First-principles data

At the vdW-DF level, a sheet of SnPtS4 [C2/m] (1 layer) shows a ΔH$_f$ of -0.41 eV atom⁻¹. At the EAM (force field) level, WMo$_6$ [#12] shows a G$_{Hill}$ of 129.2 GPa and a Hill Young's modulus E$_H$ of 335.4 GPa. According to BLYP, a neutral Cu-on-Tl antisite in Cu2TlTe2 [I4/mmm] (25-atom cell) has a N(E) within ~0.4 eV of E$_F$ of 0.365 states/eV per atom. At the PBEsol level, ZrTiSi2 [P21/m] shows a N(E) within ~0.4 eV of E$_F$ of 0.358 states/eV per atom. At the PBE+D3(BJ) level, a nanosheet of ordered SnS$_{0.5}$Se$_{1.5}$ [#6] (2-layer stack) (remark: doubtful) shows an electron effective mass of 0.33 m_0. At the PET-OMat-S (machine-learned potential) level, Fe4AlGaO8 [F-43m] shows a shear sound speed (polycrystalline) of 3.720 km/s and a Debye temperature Θ$_D$ from the average sound velocity of 563.1 K. At the PBEsol level, the (010) surface of ScInN2 [C2/m] (4.9 Å film) shows an E$_{surf}$ of 2.40 J/m^2. At the PBEsol level, the neutral Ag vacancy in scheelite-type silver(I) perrhenate (vs. pure elements, 24 atoms/cell) shows an E$_f$ of 1.23 eV. According to PBEsol, Cu-site Co in Al$_2$MnCu [#123] (substituted fraction x = 1/8) has a M$_{tot}$ per cell of 16.25 μ_B and a max. atomic spin moment m$_s$ of 2.145 μ_B. According to Stillinger-Weber (force field), the (010) surface of CdHg2Te3 [Imm2] (6.9 Å film) has an E$_{surf}$ of 0.42 J/m^2. According to PBE, the (11-20) surface of Si2CGe [P3m1] (6.9 Å film) has an E$_{surf}$ of 0.27 J/m^2. According to PBEsol, ordered Zr$_{0.5}$Ti$_{0.5}$O$_2$ [#11] has an average electronic part of the relative permittivity of 3.727 and a n$_∞$ (orientational average) of 1.931. When Zr0.5Ti0.5O2 (Pbcn) is measured, the refractive index is 2.2 (film, at 500 nm). According to PET-MAD-S 1.6 (machine-learned potential), NbC [P-6m2] has an atomic volume of 11.7 Å^3/atom. Experiment gives NbC (Fm-3m) a volume of 11.16 Å³/atom (diffraction). At the PBEsol level, PtPdRu$_2$Ni$_2$Si$_3$ [#38] shows an average distance d$_{avg}$ from Ru to the 11 nearest atoms of 2.690 angstrom. At the SevenNet-0 (machine-learned potential) level, a neutral Te-on-Zn antisite defect (site 3 of 3) in ordered Hg$_{0.5}$Zn$_{0.5}$Te [#156] (vs. pure elements, 36 atoms/cell) shows an E$_f$ of 1.38 eV. According to r2SCAN, the (10-11) surface of Ni3S2 [R32] (12.2 Å film) has a N(E) within ~0.2 eV of E$_F$ of 0.521 states/eV per atom. According to PET-OMat-S (machine-learned potential), the (100) surface of Ni$_2$CuSn [#40] (6.4 Å slab) has an E$_{surf}$ of 1.20 J/m^2. According to PBE, MgZnSnO$_4$ [#74] has a shear sound speed (polycrystalline) of 3.208 km/s and a Debye temperature Θ$_D$ from the average sound velocity of 470.0 K. According to optB88-vdW, the (11$\bar{2}$0) surface of zinc silicon nitride [#160] (7.6 Å slab) has a theoretical band gap E$_g$ of 1.28 eV. At the PBE level, Pb$_3$Ge$_2$Si [#156] shows a theoretical band gap E$_g$ of 0.00 eV. According to r2SCAN, VNb$_2$TaO$_8$ [#35] has a lattice constant a of 6.700 angstrom, a unit-cell parameter b of 6.763 angstrom and a cell length c of 6.127 angstrom. At the vdW-DF-C09 level, the (0001) surface of 4H-germanium [#194] (d$_{slab}$ = 13.1 Å, hydrogen termination) shows a theoretical smallest direct gap of 0.293 eV. According to PBE0@PBE, Ga-site Al in spinel cadmium gallium oxide (substituted fraction x = 1/8) has a theoretical maximum bandgap in the neighbourhood of the Fermi energy of 3.885 eV and a theoretical gap between the highest occupied and lowest unoccupied levels of 3.885 eV. In the lab, undoped CdGa2O4 (Fd-3m) shows a band gap of 3.5 eV (powder, diffuse reflectance). According to PBEsol, the (001) surface of NiCu [#129] (7.0 Å slab) has a density of states at the Fermi level of 1.337 states/eV per atom, an electron spin polarization in an energy window around E$_F$ of -68.81 % and a max. atomic spin moment m$_s$ of 0.445 μ_B.